DFT results

Within DFT (PBEsol), ordered Hf0.8Zr0.2N [I4/mmm] is found to have an E_form of -1.96 eV per atom.

Au3Cd [Pm-3m] was studied in DFT (PBE), where its mean atomic volume equals 18.6 Å³/atom. Experimentally, Au3Cd (P4/mmm) has a volume of 17.46 Å³/atom (diffraction).

a (1 1 0)-oriented O1 Zn1 surface [F-43m] (6.5 Å thick film) was studied in PBE0@PBE, where its electron affinity (EA) equals 4.21 eV. When O1 Zn1 (P63mc) is measured, the electron affinity is 4.3 eV (n-type).

Sc substituting for Hf (site 2 of 2) in Hf3Zr2C5 [C2/m] (1 in 9) was studied in DFT (PBE), where its electronic density of states near the Fermi level (within about 0.4 eV) equals 0.170 states/eV per atom.

Within MACE-MPA-0 (machine-learned potential), a (11-20)-oriented ordered SnS0.5Se0.5 surface [R-3m] (4.1 Å thick film) is found to have a γ_surf of 0.08 J/m^2.

Within DFT (PBE), a neutral P-on-Ga antisite (site 2 of 4) in Ga4Al2N3P3 [P3m1] (36-atom cell) is found to have a mean radial shift ⟨Δr⟩ of the defect's first neighbours (negative if inward) of 0.146 Å and a maximum host-atom displacement of 0.710 Å.

Within GFN1-xTB (tight binding), Mo1 Nb2 S8 Ti1 [Pm] (remark: doubtful: the cell and its end members may not have kept one structure) is found to have a ΔE_mix vs. Pmn21 NbTiS4 and Pmn21 NbMoS4 of 17.14 meV per atom.

A nanosheet of ordered Sn0.5Ge0.5Se0.25Te0.75 [Pm] (1 ML) was studied in rev-vdW-DF2, where its orientationally averaged effective hole mass (harmonic average) equals 0.109 mₑ.

Within HSE06@PBE, a sheet of BN [P-6m2] (4 layers) is found to have a calculated band gap of 5.68 eV. In experiments on BN (P-6m2), the optical gap is 5.83 eV (film, 1 layer, UV-vis absorption).

The point defect Te(As) (site 3 of 5) in ordered In0.4Al0.6As [R3m] (Te doping level: 20%) was studied in DFT (LDA), where its calculated highest occupied to lowest unoccupied eigenvalue gap equals 0.000 eV.

Within DFT (LDA), a neutral Zn vacancy in ilmenite-type ZnSnO3 [R-3] (40-atom cell, from the pure elements) (remark: doubtful: it includes the strain energy of another functional's geometry) is found to have a defect formation energy of 6.88 eV.

gamma-CuTi-type ZrAg was studied in DFT (PBEsol), where its E_form equals -0.16 eV per atom.

Within DFT (r2SCAN), a film with its surfaces parallel to the (0001) planes of Zr (roughly 8 Å in thickness, outermost Zr sites occupied by Ta) is found to have an electronic density of states near the Fermi level (within about 0.2 eV) of 1.561 states/eV per atom.

Within WC, a (1 1 0)-oriented Ca1 Ge1 Mg1 surface [F-43m] (9.6 Å thick film) is found to have an electron affinity (EA) of 2.39 eV.

ordered ZrBr1.5Cl2.5 [P1] was studied in rVV10 (remark: doubtful: it includes the strain energy of another functional's geometry), where its ΔE_mix vs. P2/c ZrCl4 and P2/c ZrBr4 equals 2.566 meV per atom.

Within DFT (PBEsol), a (1 1 1)-oriented bcc Fe surface [Im-3m] (10.6 Å thick film) is found to have a net magnetization of 2.34 μB/atom.

Within DFT (PBE), Na4 O5 Te1 [P-1] is found to have a mean atomic volume of 12.8 Å³/atom. When it is measured, the volume is 11.88 Å³/atom (diffraction).

Within PBE+D3, a nanosheet of O1 Tl2 [R-3m] (4 layers thick) is found to have an electron affinity (EA) of 3.77 eV.

Within DFT (PBEsol), a (1 1 0)-oriented chalcopyrite CuGaSe2 surface (11.9 Å thick film) is found to have a mean NN distance of 2.375 Å, a film thickness measured between the outermost atomic centers of 10.64 Å and a minimum interatomic distance of 2.313 Å.

Within vdW-DF-cx, the point defect Ca(Sr) in tetragonal SrHfO3 (substituted fraction x = 1/6) (remark: doubtful: it includes the strain energy of another functional's geometry) is found to have a ΔE_sub of 0.42 eV.

Within DFT (LDA), a nanosheet of Br4 Co1 Ni1 [C2/m] (1 ML) is found to have a maximum site-projected spin moment of 2.275 μB.

Within r²SCAN+D3(BJ), As substituting for Te (site 3 of 5) in W2Mo2Se3Te5 [Pm] (1 in 10) is found to have a ΔE_sub of 0.55 eV.

A nanosheet of α-GeSe [Pnma] (5 layers thick) was studied in DFT (PBE), where its electron affinity (EA) equals 3.73 eV. In the lab, GeSe (Pnma) shows an electron affinity of 4.27 eV (ionisation energy less the band gap).

Within DFT (PBE), ordered In0.5Ga0.5Te [I222] is found to have a mean bond length at the Ga site for 4-fold coordination of 3.083 Å.